Within rev-vdW-DF2, TaSnSe₄ [P2/m, #10] (constrained to the TaPtSe₄ lattice) is found to have a mean distance to the nearest neighbour of 2.594 Å and a mean distance from the Sn site to its 6 nearest neighbours of 2.708 Å.
Ba₂SnTiO₆ [P4/mmm, #123] (at a pressure of 6 GPa) was studied in MS2, where its mean electron effective mass equals 0.69 electron masses.
ordered Ta₀.₅Nb₀.₅VSi₂ [Pmmm, #47] was studied in PBEsol, where its density of states within about 0.2 eV of the Fermi level equals 0.624 states/eV per atom.
CuAgCr₂Ti₂S₈ [Imm2, #44] (under uniaxial strain of +3% in the [100] direction, other dimensions fixed) was studied in PBEsol, where its net magnetic moment equals 0.43 μB per atom.
Within PBEsol, Cu2In2S3Se [C2] is found to have a volume of 21.6 Å³ per atom.
Within PBE, vacancy-ordered double perovskite rubidium hexaiodopalladate is found to have a volume of 41.5 Å³ per atom. Experiment gives Rb2PdI6 (Fm-3m) a volume of 38.87 Å³/atom (diffraction).
VSnS₄ [P-3m1, #164] (+1% axial strain in the [1-100] direction) was studied in optB88-vdW, where its net magnetic moment equals 0.17 μB per atom.
PbHfSi₂O₈ [Imm2, #44] was studied in PBEsol, where its volume equals 10.6 Å³ per atom.